DFT results

Crystal & Space group & Case & Functional & Remark & Result & experimental value \\
\hline
ordered Sn0.25Si0.25Ge0.5O2 & P-1, triclinic & - & DFT (PBE) & - & cell volume per atom 10.0 Å³/atom & - \\
ordered Zr0.25Hf0.75O2 & C222, orthorhombic & - & MACE-MPA-0 (machine-learned potential) & - & Hill shear modulus 42.56 GPa; Hill-averaged Young's modulus 117.4 GPa; Poisson's ratio from the Hill-averaged bulk and shear moduli 0.379; longitudinal acoustic velocity (polycrystalline average) 5.501 km s⁻¹; transverse sound velocity vt of the polycrystalline aggregate 2.426 km s⁻¹; Debye temperature from elastic constants 334.8 K & - \\
GaVS4 & Cmmm & at 10 GPa & DFT (PBEsol) & - & cell parameter a 7.681 angstrom; b-axis lattice constant 7.927 angstrom; c lattice constant 3.324 angstrom; density 4.085 g/cm³; avg. NN distance rNN 2.268 angstrom; maximum distance from Ga to its first-shell neighbors 2.405 angstrom & - \\
O5 Sb2 Zn2 & P-3m1, trigonal & - & rev-vdW-DF2 & - & E_f -1.13 eV per atom & - \\
YAlN2 & P3m1 & - & SevenNet-0 (machine-learned potential) & - & E_f -1.25 eV per atom & - \\
half-Heusler ScPdSb & - & +1.5% biaxial strain in the (110) plane & DFT (PBE) & without LO-TO splitting & maximum zone-center phonon frequency (no LO-TO splitting) 200 1/cm & - \\
ordered MoS1.75Se0.25 & Pm, monoclinic & - & DFT-LDA & - & cell volume per atom 17.2 Å³/atom & - \\
S1 Se5 Sn6 & Amm2, orthorhombic & -3% biaxial strain in the (001) plane & rev-vdW-DF2 & - & cell volume per atom 25.1 Å³/atom & - \\
10H-ZnS & P6_3mc, hexagonal & +0.8% biaxial strain in the (0001) plane & DFT (r2SCAN) & - & strain perpendicular to the (0001) plane -0.437 % & - \\
wurtzite ZnSe & P63mc & - & DFT-LDA & - & cell volume per atom 22.3 Å³/atom & volume = 22.39 Å³/atom (diffraction) \\
Cd4 Hg1 Te6 Zn1 & Pm, monoclinic & +0.75% uniaxial strain along [010] & DFT (r2SCAN) & - & maximum distance from Te to its first-shell neighbors 2.868 angstrom; ⟨ε⊥⟩ -0.242 % & - \\
Cd1 O3 Zn2 & P3m1, trigonal & +2% biaxial strain in the (0001) plane & DFT (PBE) & - & strain perpendicular to the (0001) plane -1.859 % & - \\
cubic PbTiO3 & - & started as Pmmm & GW (G0W0 from PBE) & - & calculated bandgap 2.83 eV & - \\
C2 Ta1 Zr1 & R-3m, rhombohedral & - & r2SCAN+rVV10 & - & calculated bandgap 0.00 eV & - \\
MnO2 & P42nm & - & DFT (PBE) & doubtful & hole eff. mass (directional harmonic avg.) 2.110 m₀ & - \\
Al3 C6 Zr4 & P6_3/mmc, hexagonal & +1.5% uniaxial strain along [0001] & AM05 & - & density of states within about 0.4 eV of the Fermi energy 0.100 states/eV per atom & - \\
As1 La1 Mn1 O1 & P4/nmm, tetragonal & at 4 GPa & DFT (r2SCAN) & - & largest local magnetic moment (spin contribution) 3.567 Bohr magnetons & As1 La1 Mn1 O1 (tetragonal, P4/nmm) at ambient pressure: ordered moment = 3.34 μB (powder, for Mn, 2 K, neutron diffraction) \\
Ge1 Mg2 O2 S2 & Cm, monoclinic & - & DFT (PBEsol) & - & E_f -1.57 eV per atom & - \\
L12 Pt3Sn & Pm-3m & - & SevenNet-l3i5 (machine-learned potential) & - & E_f -0.40 eV per atom & formation enthalpy = -200 kJ/mol (give or take 0.022, at 298 K, by direct calorimetry) \\
ordered CsSnCl1.5Br1.5 & P4mm, tetragonal & -0.8% biaxial strain in the (110) plane & DFT (PBEsol) & - & calculated minimum direct band gap 0.570 eV & unstrained CsSnCl1.5Br1.5 (alloy, Pm-3m): band gap = 2.26 eV (diffuse reflectance) \\
Ti1 W1 & R3, rhombohedral & - & PET-OMat-S (machine-learned potential) & - & E_f 0.05 eV per atom & - \\
thortveitite-type In2Ge2O7 & C2/m, monoclinic & +1.2% uniaxial strain along [001] & DFT (PBEsol) & - & CBM effective mass 0.23 m₀ & - \\
Ga1 S1 Se1 Tl1 & P-6m2, hexagonal & - & PBE+D3(BJ) & doubtful: the gap is so narrow that the bands may be crossed or inverted & calculated minimum direct band gap 0.131 eV & - \\
Fe1 Mo4 Se8 & F-43m, cubic & - & DFT (PBE) & - & density of states within about 0.4 eV of the Fermi energy 0.741 states/eV per atom; spin polarization ratio near the Fermi energy -15.83 %; largest local magnetic moment (spin contribution) 3.252 Bohr magnetons & - \\
Al8 Cr1 W1 & C2/m, monoclinic & - & DFT (PBE) & - & Al-site bond distance averaged over the first neighbor shell 2.701 angstrom & - \\
Mo2 Nb1 O8 Ti1 & Immm, orthorhombic & - & DFT (r2SCAN) & doubtful: it includes the strain energy of another functional's geometry & E_f -2.57 eV per atom & - \\
S2 Se1 Zn3 & P3m1, trigonal & - & Stillinger-Weber (force field) & - & wavenumber of the lowest-lying optical phonon at the Brillouin zone centre (negative if imaginary) 78.97 1/cm & - \\
Cd1 In8 Pd1 & C222, orthorhombic & - & SevenNet-l3i5 (machine-learned potential) & - & cell volume per atom 26.0 Å³/atom & - \\
ordered WS0.5Se1.5 & P-6m2, hexagonal & - & PBE+D3(BJ) & - & cell volume per atom 19.2 Å³/atom & - \\
ordered YSc1.5Ga0.5N3 & C2/m, monoclinic & - & DFT (PBE) & - & cell volume per atom 12.4 Å³/atom & - \\
C1 Hf1 N3 Ti3 & Amm2, orthorhombic & +2.25% biaxial strain in the (100) plane & GFN1-xTB (tight binding) & - & cell volume per atom 10.0 Å³/atom & - \\
Bi1 Na1 O6 Zr2 & P4mm, tetragonal & - & DFT (PBE) & - & calculated minimum direct band gap 2.798 eV & - \\